First-principles data

Q: What does PBEsol give for trigonal PbGeSi (P-3m1, No. 164) (biaxially strained by -2.4% in the (0001) plane)?
A: The volume is 26.0 Å³ per atom.

Q: What does PBEsol give for Rh2Ni3 (Immm)?
A: The volume is 11.7 Å³ per atom.

Task: estimate the HSE06 result for tetragonal Ba<sub>3</sub>AsClBr<sub>2</sub> (P4/mmm, No. 123).
Answer: volume 40.4 Å³ per atom

Q: What does r2SCAN give for orthorhombic Mg<sub>2</sub>Zn<sub>3</sub>S<sub>4</sub>Se (Imm2, No. 44)?
A: The volume is 21.4 Å³ per atom.

Task: estimate the rSCAN result for trigonal AuPbBi (P3m1, No. 156) (biaxially strained by +2% in the (0001) plane).
Answer: volume 29.9 Å³ per atom

Q: What does SevenNet-l3i5 (machine-learned potential) give for rhombohedral nickel titanium oxide (R32, No. 155) (biaxially strained by -1.5% in the (0001) plane) (remark: not the ground state)?
A: The volume is 10.1 Å³ per atom.
As measured, unstrained NiTiO3 (R-3) has a volume of 10.11 Å³/atom (diffraction).

Q: What does r²SCAN+rVV10 give for tetragonal sulphur (I4/mmm, No. 139) (at a pressure of 3 GPa)?
A: The volume is 20.2 Å³ per atom.
Measurements on S (Fddd) at ambient pressure find a volume of 25.76 Å³/atom (298 K, diffraction).

Q: What does GFN1-xTB (tight binding) give for rhombohedral In<sub>2</sub>GaAlAs<sub>4</sub> (R3m, No. 160)?
A: The volume is 24.7 Å³ per atom.

Task: estimate the rev-vdW-DF2 result for trigonal Hf<sub>4</sub>WSe<sub>8</sub>Te<sub>2</sub> (P3m1, No. 156).
Answer: volume 24.8 Å³ per atom

Task: estimate the r2SCAN result for triclinic Mg<sub>2</sub>HgZnSeTe<sub>3</sub> (P1, No. 1).
Answer: volume 31.0 Å³ per atom

Q: What does MACE-MPA-0 (machine-learned potential) give for hexagonal InCuSc<sub>2</sub>O<sub>4</sub> (P-6m2, No. 187)?
A: The volume is 13.8 Å³ per atom.

Q: What does PBEsol give for RuPN (P21/c)?
A: The volume is 11.4 Å³ per atom.

Task: estimate the MACE-MPA-0 (machine-learned potential) result for MnFe3 (Pmma).
Answer: volume 11.4 Å³ per atom

Q: What does r2SCAN give for V2NiAl2B2 (Cmmm) (-3% biaxial strain in the (001) plane)?
A: The volume is 10.2 Å³ per atom.

Task: estimate the HSE06 result for rhombohedral Sn<sub>3</sub>Ge<sub>12</sub>Si (R3m, No. 160) (biaxially strained by -1.6% in the (0001) plane).
Answer: volume 24.3 Å³ per atom

Task: estimate the rev-vdW-DF2 result for TaPt2S2Se4 (P3m1).
Answer: volume 21.1 Å³ per atom

Q: What does vdW-DF2 give for monoclinic In<sub>8</sub>Al<sub>2</sub>P<sub>8</sub>BiSb (Pm, No. 6) (biaxially strained by -1% in the (010) plane)?
A: The volume is 29.2 Å³ per atom.

Q: What does r2SCAN give for HfTiPd2Ni2Al2 (Pmn21)?
A: The volume is 14.5 Å³ per atom.

Task: estimate the MACE-MPA-0 (machine-learned potential) result for Fe2Pd5 (C2/c) (-0.8% uniaxial strain along [010]).
Answer: volume 14.7 Å³ per atom

Task: estimate the r²SCAN+rVV10 result for orthorhombic Al<sub>2</sub>PN (Amm2, No. 38).
Answer: volume 15.3 Å³ per atom

Q: What does HSE06 give for trigonal RbMgBiCl<sub>6</sub> (P312, No. 149) (at a pressure of 4.5 GPa)?
A: The volume is 26.8 Å³ per atom.

Task: estimate the HSE06 result for tetragonal Ti<sub>2</sub>FeCu<sub>9</sub> (P4/mmm, No. 123) (remark: doubtful: it relaxed to a cell whose proportions differ from the given one's by over 8%).
Answer: volume 13.3 Å³ per atom

Q: What does r2SCAN give for Pb2CoNbO6 (Fm-3m)?
A: The volume is 12.0 Å³ per atom.

Q: What does r2SCAN give for tetragonal dichromium boride (I4/mcm, No. 140) (biaxially strained by -2% in the (001) plane)?
A: The volume is 9.0 Å³ per atom.
Measurements on unstrained Cr2B (I4/mcm) find a volume of 9.67 Å³/atom (diffraction).